HSE06 hybrid DFT gives CuH (space group P63mc) a calculated bandgap energy of 1.49 eV. r2SCAN+rVV10 predicts that AuGeSe₃ (space group P2₁/c, #14) has a formation energy from the elements of -0.16 eV atom⁻¹. r2SCAN meta-GGA predicts that Sr₅Nb₅O₁₇ (space group Pnnm, #58) has a net magnetization of 0.00 μB per atom. r2SCAN meta-GGA gives BaLa₂SnTe₂ (space group Cmcm, #63) a V/N of 36.5 A^3/atom. r2SCAN meta-GGA gives Ta₅B₃ (space group I4/mcm, #140) a ρ_calc of 14.82 g/cm3, a formation energy ΔEcp relative to the most competing phases of 118 meV/atom, a cohesive energy of 7.87 eV atom⁻¹ and a N(EF) of 0.55 per eV per atom. G0W0 from r2SCAN gives GaAl(OH)₂F₄ (space group Imma, #74) a minimum direct gap from r²SCAN-based G₀W₀ of 9.54 eV and an energy difference between the lowest direct and fundamental quasiparticle gaps (G₀W₀, r²SCAN starting point) of 0.00 eV. r2SCAN+rVV10 gives Be₂TeSe (space group Pna2₁, #33) a calculated lowest direct bandgap of 3.05 eV. r2SCAN meta-GGA gives LuB₃O₆ (space group Ibam, #72) a formation energy from the elements of -2.92 eV atom⁻¹. r2SCAN meta-GGA predicts that TmSc₃O₆ (space group Ibca, #73) has a formation energy from the elements of -3.88 eV atom⁻¹. r2SCAN meta-GGA predicts that ScCo2Pt (space group P4mm) has a ρ_calc of 10.34 g/cm3, a formation energy ΔEcp relative to the most competing phases of 114 meV/atom, a cohesive energy of 5.34 eV atom⁻¹ and a N(EF) of 0.64 per eV per atom. r2SCAN+U predicts that CuWO₄ (space group C2/c, #15) has a calculated lowest direct bandgap of 2.56 eV and a calculated Eg (with SOC) of 2.51 eV. Experimentally, CuWO4 (triclinic, wolframite-related, P-1) has a band gap of 2.3 eV (300 K, optical absorption). r2SCAN meta-GGA gives ZrMnSi (space group P6̄2m, #189) a net magnetization of 0.89 μB per atom. r2SCAN+U predicts that Cu₁₂Si₁₂O₃₇ (space group P1, #1) has a ρ_calc of 3.00 g/cm3 and a formation energy ΔEcp relative to the most competing phases of 68 meV/atom. r2SCAN meta-GGA gives ZnGeSiO₅ (space group Pcca, #54) a formation energy from the elements of -2.15 eV atom⁻¹. r2SCAN+U predicts that perovskite LuNiO₃ (space group Pnma, #62) has a V/N of 10.3 A^3/atom. When LuNiO3 (P21/c) is measured, the volume is 10.31 Å³/atom (diffraction). r2SCAN+rVV10 gives Zr3NbFe8 (space group P-4m2) a ρ_calc of 7.79 g/cm3, a formation energy ΔEcp relative to the most competing phases of 14 meV/atom, a cohesive energy of 5.49 eV atom⁻¹ and a N(EF) of 0.68 per eV per atom.